Q: What does DFT-HSE06 give for Ag₂YBiTe₄ [P2/m] (in the Na₂YBiTe₄ lattice)?
A: The calculated direct gap Eg,dir is 1.182 eV.

Task: estimate the DSH result for InGaAl₂N₄ [P4̄2m] (-1% (001) biaxial strain).
Answer: calculated direct gap Eg,dir 3.546 eV

Q: What does RS-DDH give for Mg₂HgZn₂Se₅ [R3m]?
A: The calculated direct gap Eg,dir is 1.680 eV.

Task: estimate the HSE12s result for In₂Ga₃N₅ [Imm2].
Answer: calculated direct gap Eg,dir 1.725 eV
Experimentally, In2Ga3N5 (alloy, P63mc) has a band gap of 2.05 eV (film, optical transmission).

Task: estimate the PBEsol+U result for CsLiZnSe₂ [I4̄m2].
Answer: calculated direct gap Eg,dir 2.091 eV

Q: What does DFT-r2SCAN give for K5AuBi2 [R-3m]?
A: The calculated direct gap Eg,dir is 0.922 eV.

Q: What does DFT-HSE06 give for AlScIn2N4 [I4/mmm] (at 8 GPa)?
A: The calculated direct gap Eg,dir is 3.223 eV.

Q: What does PBEsol+D3(BJ) give for Cs₂Na₃LiF₆ [C2]?
A: The calculated direct gap Eg,dir is 5.965 eV.

Task: estimate the DFT-HSE06 result for ScB₃N₄ [P4̄m2] (in the AlB₃N₄ lattice).
Answer: calculated direct gap Eg,dir 2.510 eV

Task: estimate the CAM-B3LYP result for NaAlAsH [P6₃mc].
Answer: calculated direct gap Eg,dir 6.069 eV, isotropic shear modulus μ (Hill approximation) 26.67 GPa, Young's modulus (Voigt–Reuss–Hill average) 65.27 GPa, elastic modulus C11 110.3 GPa, elastic modulus C12 29.97 GPa and elastic modulus C13 16.59 GPa

Q: What does DFT (LDA) give for InSe [C2/m] (+0.75% biaxial strain in the (100) plane)?
A: The calculated direct gap Eg,dir is 1.068 eV.
Experimentally, unstrained InSe (hexagonal layered) has a smallest direct gap of 1.4 eV.

Q: What does GW (G0W0@r2SCAN) give for Ag₂CaCl₄ [C2/m]?
A: The calculated direct gap Eg,dir is 4.535 eV.